Computed values

At the DFT-LDA level, O2Zr (Fm-3m) (in the CeO2 lattice) shows a theoretical band gap of 2.80 eV. In experiments on unstrained O2Zr (phase not stated), the band gap is 5.8 eV (indirect).

At the PBE0@PBE level, ZnSnO3 (R32) (at 10 GPa) shows a theoretical band gap of 4.06 eV. In the lab, ZnSnO3 (R-3) at ambient pressure shows an optical gap of 3.7 eV (at an unstated temperature, by optical absorption).

According to GGA-PBE, S3Se2Zn5 (Imm2) has a theoretical band gap of 0.00 eV.

At the B3PW91 level, InN2Sc (Pmn2_1) (uniaxial ε_[001] = +2.4%, ε⊥ = 0) shows a theoretical band gap of 2.72 eV.